Simulation summary

At the PBE0@PBE level, a 2D slab of Cd1 H2 O2 shows a calculated largest energy gap near the Fermi level of 4.666 eV and a calculated highest occupied to lowest unoccupied eigenvalue gap of 4.666 eV.
Experimentally, undoped CoSbS (phase not stated) has a band gap of 0.69 eV (from high-temperature resistivity, resistivity Arrhenius fit). At the PBE level, Ni substituting for Co in CoSbS (P213) (12.5% Ni) shows a calculated largest energy gap near the Fermi level of 0.457 eV and a calculated highest occupied to lowest unoccupied eigenvalue gap of 0.000 eV.
According to LDA, a neutral Sc vacancy (V_Sc) in half-Heusler ScAuSn (supercell size: 24 atoms) has a calculated largest energy gap near the Fermi level of 0.315 eV and a calculated highest occupied to lowest unoccupied eigenvalue gap of 0.000 eV.
According to HSE06@PBE, S3 Se1 Sn2 (P-3m1) has a calculated largest energy gap near the Fermi level of 1.837 eV and a calculated highest occupied to lowest unoccupied eigenvalue gap of 1.837 eV.
According to PBE0, Bi2V2O7Cl (P1) (far pair) (remark: doubtful) has a calculated largest energy gap near the Fermi level of 3.350 eV.
According to HSE06@PBE, N at the O position (N_O) (site 4 of 8) in Nb1 O10 Ta3 (Cm) (5% N substitution) (remark: doubtful) has a calculated largest energy gap near the Fermi level of 2.175 eV.
At the HSE06+D3(BJ) level, N substituting for O (site 2 of 8) in HfTi3O8 (Cm) (12.5% N) (remark: doubtful) shows a calculated largest energy gap near the Fermi level of 2.066 eV.
At the HSE06@PBE level, Ag at the Na position (Ag_Na) in Ca1 F2 Na2 O1 (P4/mmm) (substitution level 1/8) shows a calculated largest energy gap near the Fermi level of 3.807 eV and a calculated highest occupied to lowest unoccupied eigenvalue gap of 3.807 eV.
According to PBE, Si at the Al position (Si_Al) (site 2 of 4) in Al4 Ga1 N6 Y1 (Cm) (substitution level 1/8) has a calculated largest energy gap near the Fermi level of 2.353 eV and a calculated highest occupied to lowest unoccupied eigenvalue gap of 0.000 eV.
Experiment gives SbI3 (R-3) a band gap of 2.1 eV (single crystal, 295 K, optical absorption). At the LDA level, rhombohedral SbI3 shows a calculated largest energy gap near the Fermi level of 1.989 eV and a calculated highest occupied to lowest unoccupied eigenvalue gap of 1.989 eV.
Experiment gives undoped SnCl2 (Pnma) a band gap of 3.9 eV (300 K, diffuse reflectance). According to LDA, Al substituting for Sn in cotunnite-type SnCl2 (Pnma) (12.5% Al) has a calculated largest energy gap near the Fermi level of 1.726 eV and a calculated highest occupied to lowest unoccupied eigenvalue gap of 0.129 eV.
According to HSEsol, neutral Cr on the Si site (Cr_Si) in a sheet of Cr1 Si1 Te3 (supercell size: 30 atoms) has a calculated largest energy gap near the Fermi level of 0.650 eV, a calculated highest occupied to lowest unoccupied eigenvalue gap of 0.650 eV, a net μ_spin per cell of 20 μ_B and a maximum site-projected spin moment of 3.453 μ_B.
According to PBE+D3(BJ), Sb at the W position (Sb_W) (site 1 of 4) in S3 Se1 W2 (Pmm2) (12.5% Sb substitution) has a calculated largest energy gap near the Fermi level of 0.344 eV and a calculated highest occupied to lowest unoccupied eigenvalue gap of 0.000 eV.
Measurements on Al1 Ga2 N3 (alloy, P63mc) find a band gap of 4.09 eV (film, photoluminescence peak). At the PBEsol level, O at the N position (O_N) (site 1 of 6) in Al1 Ga2 N3 (P3m1) (substitution level 1/24) shows a calculated largest energy gap near the Fermi level of 2.018 eV and a calculated highest occupied to lowest unoccupied eigenvalue gap of 0.000 eV.
At the HSE03 level, a neutral O vacancy (V_O) in normal spinel Zn2SnO4 (supercell size: 28 atoms) shows a calculated largest energy gap near the Fermi level of 1.532 eV and a calculated highest occupied to lowest unoccupied eigenvalue gap of 1.532 eV.
According to HSE06@PBE, a neutral S vacancy (site 2 of 3) in Cd3ZnS3Se (P3m1) (32-atom cell) has a calculated largest energy gap near the Fermi level of 2.113 eV and a calculated highest occupied to lowest unoccupied eigenvalue gap of 2.113 eV.
According to PBE, a neutral H interstitial defect (H_i) in β-Ge3N4 (supercell size: 28 atoms) has a calculated largest energy gap near the Fermi level of 1.685 eV and a calculated highest occupied to lowest unoccupied eigenvalue gap of 0.000 eV.
Experiment gives undoped SiO2 (P42/mnm) an optical gap of 8.75 eV (single crystal, 290 K, optical absorption threshold). At the PBE0@PBE level, P substituting for O in stishovite (SiO2) (P42/mnm) (under -3.6% of biaxial strain in the (001) plane, 1 in 16) (remark: doubtful) shows a calculated largest energy gap near the Fermi level of 2.500 eV.
As measured, BN (F-43m) has a band gap of 6.4 eV (zincblende, 300 K, indirect). According to LAK, BN (F-43m) has a calculated largest energy gap near the Fermi level of 5.496 eV and a calculated highest occupied to lowest unoccupied eigenvalue gap of 5.496 eV.
According to HSE06, ZrPtGe (F-43m) has a calculated largest energy gap near the Fermi level of 1.628 eV and a calculated highest occupied to lowest unoccupied eigenvalue gap of 1.628 eV.
At the PBE+U level, F3 Li1 Mn1 (P6_322) (remark: not the ground state) shows a calculated largest energy gap near the Fermi level of 3.937 eV and a calculated highest occupied to lowest unoccupied eigenvalue gap of 3.937 eV.
According to rev-vdW-DF2, a neutral Te vacancy (site 5 of 7) in GeBi2Sb2Te7 (P3m1) (36-atom cell) has a calculated largest energy gap near the Fermi level of 0.257 eV and a calculated highest occupied to lowest unoccupied eigenvalue gap of 0.257 eV.
At the PBEsol level, neutral Zn on the Mg site (Zn_Mg) in Mg1 O6 Si2 Zn1 (R3) (supercell size: 40 atoms) shows a calculated largest energy gap near the Fermi level of 4.455 eV and a calculated highest occupied to lowest unoccupied eigenvalue gap of 4.455 eV.
According to HSE06@PBE, Hf1 S2 Se2 Zr1 (Pm) has a calculated largest energy gap near the Fermi level of 1.465 eV and a calculated highest occupied to lowest unoccupied eigenvalue gap of 1.465 eV.